DFT results

formula; space group; system; method; remark; result; lab value
Na6TiVO7; No. 7; -; DFT-r2SCAN; -; largest atomic spin magnetic moment 0.890 Bohr magnetons; -
NbWCo4; No. 216; uniaxial strain ∥ [001]: -1.5%; DFT-PBEsol; doubtful; largest atomic spin magnetic moment 0.000 Bohr magnetons; -
MnCdB4H16; No. 35; same cell size and shape as MgCdB4H16; DFT-PBEsol; -; largest atomic spin magnetic moment 4.310 Bohr magnetons; -
Ni; Fm-3m; spins alternating (001) planes; DFT (LDA); -; "largest atomic spin magnetic moment 0.000 Bohr magnetons; E − E(FM start) 48.87 meV per Ni atom"; Ni (Fm-3m): ordered moment = 0.6 μB (for Ni, reduced to saturation at 0 K)
MnBi2Te4; No. 166; uniaxial strain ∥ [11-20]: -1.5%; PBE+D3(BJ); -; "largest atomic spin magnetic moment 4.162 Bohr magnetons; strain energy 1.141 meV per atom; uniaxial stress σ (positive in tension) -0.781 GPa"; unstrained MnBi2Te4 (R-3m): ordered moment = 4.04 μB (for Mn, 10 K, neutron powder diffraction)
PbCo2ZrO6; No. 123; -; WC; doubtful; largest atomic spin magnetic moment 0.001 Bohr magnetons; -
rhombohedral chromium(III) bromide; -; -; DFT (LDA); -; largest atomic spin magnetic moment 2.748 Bohr magnetons; ordered moment = 2.83 μB (rhombohedral BiI3 type, for Cr, polarized neutron diffraction)
Co3ZnF8; P2/m; -1.5% uniaxial strain along [010]; DFT-PBE; -; "largest atomic spin magnetic moment 2.705 Bohr magnetons; strain energy 1.069 meV per atom; uniaxial stress σ (positive in tension) -1.762 GPa"; -
Lu3CrO6; Cmc21; -; DFT-r2SCAN; -; largest atomic spin magnetic moment 2.830 Bohr magnetons; -
spinel ZnCr2S4; Fd-3m; -1.5% uniaxial strain along [001]; WC; -; largest atomic spin magnetic moment 3.042 Bohr magnetons; -
huntite-type LaFe3B4O12; -; -; DFT (LDA); not the ground state; largest atomic spin magnetic moment 4.190 Bohr magnetons; -
CrSBr (chromium sulfur bromide); -; ultrathin sheet, uniaxial strain of +1.2% in the sheet plane, transverse to the shortest primitive vector; DFT-HSE06; -; largest atomic spin magnetic moment 2.878 Bohr magnetons; -
Mn2SbO4; P-1; -; DFT-r2SCAN; -; largest atomic spin magnetic moment 4.510 Bohr magnetons; -
Ge2VBiS5; No. 156; 3 GPa; r²SCAN+rVV10; -; largest atomic spin magnetic moment 1.929 Bohr magnetons; -
rhombohedral BiFeO3; R3c; +1.5% biaxial strain in the (0001) plane; DFT-PBEsol; -; "largest atomic spin magnetic moment 3.631 Bohr magnetons; strain energy 4.754 meV per atom; average in-plane stress (σ_xx + σ_yy)/2 (tensile > 0) 4.435 GPa"; unstrained BiFeO3 (R3c): ordered moment = 3.75 μB (for Fe)
melilite-type Eu2MnSi2O7; -; -; PBE+U; -; largest atomic spin magnetic moment 6.730 Bohr magnetons; ordered moment = 7.3 μB (for Eu, 3 K, neutron powder diffraction)
WCoAs8; No. 163; -; DFT-PBE; -; largest atomic spin magnetic moment 0.000 Bohr magnetons; -
Zr2NiSiP; No. 12; -; DFT-PBE; -; largest atomic spin magnetic moment 0.000 Bohr magnetons; -
CoZnV4O8; No. 82; -; DFT-r2SCAN; -; largest atomic spin magnetic moment 2.560 Bohr magnetons; -
LaBiV2O7; Imma; -; PBE+U; -; largest atomic spin magnetic moment 1.040 Bohr magnetons; -
Li3Fe2CoO6; No. 12; -; DFT-r2SCAN; -; largest atomic spin magnetic moment 4.100 Bohr magnetons; -
MnI2 (manganese iodide); -; ultrathin sheet, same cell size and shape as CrI2; DFT-PBE; -; largest atomic spin magnetic moment 4.453 Bohr magnetons; -
FeSiO3 (ferrous metasilicate); No. 15; in the ferromagnetic phase; DFT-HSE06; -; largest atomic spin magnetic moment 3.388 Bohr magnetons; -
CeZn5; No. 191; (11-20) biaxial strain, ε = +1.2%; RPBE+D3; -; largest atomic spin magnetic moment 0.697 Bohr magnetons; -